DFT results

Compound; Space group; System; Theory; Remark; Result; lab value
Tl₂Te₃; #15; hole-type charge carriers; HSE06 + spin-orbit coupling; -; "peak thermoelectric power factor per relaxation time at 300 K 17 ×10¹⁰ W/(m K² s); peak thermoelectric power factor per relaxation time at 600 K 34 ×10¹⁰ W/(m K² s); peak thermoelectric power factor per relaxation time at 900 K 45 ×10¹⁰ W/(m K² s)"; -
Sb₂Se₂S; #166; -; HSE06 + spin-orbit coupling; -; "σa/τ (undoped, 300 K) 0.014 ×10¹⁸ per Ω m s; σa/τ (undoped, 600 K) 0.24 ×10¹⁸ per Ω m s; σa/τ (undoped, 900 K) 0.94 ×10¹⁸ per Ω m s; undoped electrical conductivity over relaxation time along the c axis at 300 K 0.012 ×10¹⁸ per Ω m s; undoped electrical conductivity over relaxation time along the c axis at 600 K 0.16 ×10¹⁸ per Ω m s; undoped electrical conductivity over relaxation time along the c axis at 900 K 0.52 ×10¹⁸ per Ω m s"; -
AlAgGeSe₄; #82; -; r²SCAN+rVV10; -; "average on-site IFC (Ag) 53 N/m; average on-site IFC (Al) 166 N/m; average on-site IFC (Ge) 213 N/m; average on-site IFC (Se) 132 N/m"; -
simmonsite AlLiNa₂F₆; -; -; DFT-r2SCAN; -; "rms displacement of Na along the a axis at 298 K 0.119 Å; b-axis RMS displacement of Na at 298 K 0.120 Å; Na c-axis RMS displacement at 298 K 0.124 Å; rms displacement of Li along the a axis at 298 K 0.122 Å; b-axis RMS displacement of Li at 298 K 0.122 Å; Li c-axis RMS displacement at 298 K 0.117 Å"; -
Cs2Se3; Cmc21; holes; r²SCAN + spin-orbit coupling; The undoped crystal's own electrons and holes change the coefficient by 10 μV/K or more up to 10¹⁹ per cm³ at 900 K, and the second set's often at heavier doping and lower temperature too. Those values, of which some even have their sign reversed, hang on the gap, and on giving electrons and holes the same relaxation time. r2SCAN usually makes a gap too narrow. HSE06 gives these bands a gap of 1.63 eV; "Seebeck coefficient S at T = 600 K and doping concentration 1e+18 cm⁻³ 741 uV/K; Seebeck coefficient S at T = 600 K and doping concentration 1e+19 cm⁻³ 545 uV/K; Seebeck coefficient S at T = 600 K and doping concentration 1e+20 cm⁻³ 347 uV/K; Seebeck coefficient S at T = 600 K and doping concentration 1e+21 cm⁻³ 153 uV/K"; -
Ga₂ZnTe₂S₂; #1; conduction-band electrons; HSE06 + spin-orbit coupling; -; "Seebeck coefficient S at T = 900 K and doping concentration 1e+18 cm⁻³ -602 uV/K; Seebeck coefficient S at T = 900 K and doping concentration 1e+19 cm⁻³ -407 uV/K; Seebeck coefficient S at T = 900 K and doping concentration 1e+20 cm⁻³ -232 uV/K; Seebeck coefficient S at T = 900 K and doping concentration 1e+21 cm⁻³ -103 uV/K"; -
PtS; #131; S 2p3/2 photoelectron line; DFT-HSE06; -; VBM-referenced binding energy (BE) 161.65 eV; -
Sm₄N₂S₃; #12; at 600 K; DFT-r2SCAN; -; "median mean free path Λ of thermal energy carriers 23 nm; v_median of heat-carrying phonons 2.4 km s⁻¹; median τ of heat-carrying phonons 9.1 ps"; -
Al₃Ir; #194; -; DFT-r2SCAN; -; "ω_max 464 cm-1; average phonon frequency 246 cm-1; Debye temperature from the first moment of the phonon density of states 473 K; widest gap in the phonon density of states 11 cm-1; zero-point energy (ZPE) 45.8 meV/atom; constant-volume specific heat capacity at 298 K 0.319 kJ/(kg K)"; -
AuInSe2; P42/m; -; r²SCAN+rVV10; -; "Au c-axis RMS displacement at 298 K 0.167 Å; root mean square atomic displacement (Au, ⊥ c, 298 K) 0.183 Å; In c-axis RMS displacement at 298 K 0.137 Å; root mean square atomic displacement (In, ⊥ c, 298 K) 0.215 Å; Se c-axis RMS displacement at 298 K 0.175 Å; root mean square atomic displacement (Se, ⊥ c, 298 K) 0.184 Å"; -
Cu₃PS₄; #31; -; DFT-r2SCAN; -; "average on-site IFC (Cu) 70 N/m; average on-site IFC (P) 283 N/m; average on-site IFC (S) 165 N/m"; -
cotunnite-type CaH₂; -; hole-type charge carriers; r²SCAN + spin-orbit coupling; -; "Seebeck coefficient S at T = 900 K and doping concentration 1e+18 cm⁻³ 780 uV/K; Seebeck coefficient S at T = 900 K and doping concentration 1e+19 cm⁻³ 582 uV/K; Seebeck coefficient S at T = 900 K and doping concentration 1e+20 cm⁻³ 384 uV/K; Seebeck coefficient S at T = 900 K and doping concentration 1e+21 cm⁻³ 190 uV/K"; -
LaZnSbS; R-3m; at 300 K; r²SCAN+rVV10; -; "κph ∥ a 3.1 W/(m·K); lattice contribution to the b-axis thermal conductivity 3.1 W/(m·K); κL,c 1.3 W/(m·K)"; -
La3Ta2N6; I4/mmm; Ta 4f7/2 core level; DFT-HSE06; -; XPS binding energy referenced to EF 23.85 eV; -
suolunite (Ca₂Si₂O₅(OH)₂·H₂O); #43; -; DFT-r2SCAN; -; calculated minimum direct band gap 5.97 eV; -
UBa₂Na₂O₂S₄; #2; -; DFT-r2SCAN; -; volume 23.4 Å³ per atom; volume = 22.92 Å³/atom (100 K, diffraction)
ZrHg₃Se₂Cl₆; #14; -; r²SCAN and r²SCAN+rVV10; -; highest infrared-active longitudinal optical mode frequency 333 cm-1; -
BeMgS₂; #122; hole-type charge carriers; HSE06 + spin-orbit coupling; -; "Seebeck coefficient S at T = 600 K and doping concentration 1e+18 cm⁻³ 715 uV/K; Seebeck coefficient S at T = 600 K and doping concentration 1e+19 cm⁻³ 517 uV/K; Seebeck coefficient S at T = 600 K and doping concentration 1e+20 cm⁻³ 324 uV/K; Seebeck coefficient S at T = 600 K and doping concentration 1e+21 cm⁻³ 153 uV/K"; -
CaPdVO5; P-1; at 300 K; DFT-r2SCAN; -; "size of cubic forces relative to harmonic forces in per cent for classical thermal motion 16; percentage share of four-phonon interactions in the scattering of heat-conducting phonons 14; coherences' conductivity κC as a percentage of total lattice thermal conductivity 14"; -
trirutile-type Al₂TeO₆; -; -; DFT-r2SCAN; -; total (electronic + ionic) dielectric constant 9.7; -
SnHgSe; #67; -; r²SCAN+rVV10; "has imaginary modes; without LO-TO splitting"; highest optical phonon frequency at Γ 146 cm-1; -
Cu₂BaGeS₄; #152; at 300 K; DFT-r2SCAN; -; "κph ∥ a 1.9 W/(m·K); lattice contribution to the b-axis thermal conductivity 1.9 W/(m·K); κL,c 1.7 W/(m·K)"; -
SnZnCu₂Te₂Se₂; #5; hole-type charge carriers; r²SCAN + spin-orbit coupling; The undoped crystal's own electrons and holes change the coefficient by 10 μV/K or more up to 10¹⁹ per cm³ at 300 K, up to 10²⁰ at 600 K and up to 10²⁰ at 900 K, and the second set's often at heavier doping and lower temperature too. Those values, of which some even have their sign reversed, hang on the gap, and on giving electrons and holes the same relaxation time. r2SCAN usually makes a gap too narrow. HSE06 gives these bands a gap of 0.50 eV; "maximum S²σ/τ at 300 K for abs(S) ≥ 100 μV/K 5.7 ×10¹⁰ W/(m K² s); maximum S²σ/τ at 600 K for abs(S) ≥ 100 μV/K 29 ×10¹⁰ W/(m K² s)"; -
Cd4Te3S; Pmn21; -; r²SCAN+rVV10; -; "average on-site IFC (Cd) 80 N/m; average on-site IFC (Te) 106 N/m; average on-site IFC (S) 118 N/m"; -
NiMg₂O₃; #164; at 600 K; r²SCAN+U; -; "κph ∥ a 13 W/(m·K); lattice contribution to the b-axis thermal conductivity 13 W/(m·K); κL,c 8.6 W/(m·K)"; -
Ba3Si2P4; C2/c; at 300 K; r²SCAN+rVV10; -; "size of cubic forces relative to harmonic forces in per cent for classical thermal motion 20; percentage share of four-phonon interactions in the scattering of heat-conducting phonons 14; coherences' conductivity κC as a percentage of total lattice thermal conductivity 10"; -
GdKTe₄; #125; at 300 K; r²SCAN+rVV10; -; "phonon thermal conductivity (κph) 1.5 W/(m·K); isotopically pure lattice thermal conductivity 1.5 W/(m·K); polycrystalline lattice thermal conductivity (100 nm grain size) 1.1 W/(m·K); lattice thermal diffusivity 1.2 mm²/s; isochoric volumetric heat capacity 1.20 MJ/(m³ K); heat-capacity-weighted relative anharmonic linewidth (% of phonon frequency) 2.3"; -
InCoTeO₆; #149; -; r²SCAN and r²SCAN+U; signs depend on the cell's orientation; "Pockels tensor component r22 (electronic part) 0.87 pm/V; Pockels tensor component r41 (electronic part) 0.00 pm/V"; -
EuSbO4; P21/c; at 600 K; DFT-r2SCAN; -; "50% thermal conductivity accumulation frequency 60 cm-1; 90% thermal conductivity accumulation frequency 217 cm-1"; -
BaSi₆ON₈; #44; at 300 K; DFT-r2SCAN; -; "phonon thermal conductivity (κph) 15 W/(m·K); isotopically pure lattice thermal conductivity 15 W/(m·K); polycrystalline lattice thermal conductivity (100 nm grain size) 10 W/(m·K); lattice thermal diffusivity 7.4 mm²/s; isochoric volumetric heat capacity 2.00 MJ/(m³ K); heat-capacity-weighted relative anharmonic linewidth (% of phonon frequency) 0.67"; -
VP3O9; Cc; -; r²SCAN+U; -; "spontaneous polarization 0.5 μC cm⁻²; upper bound on the polarization switching barrier 2.6 meV/atom"; -
Sb₈Se₃S₉; #2; -; r²SCAN+rVV10; -; "Sb RMS displacement per axis at 0 K 0.044 Å; Se RMS displacement per axis at 0 K 0.045 Å; S RMS displacement per axis at 0 K 0.056 Å"; -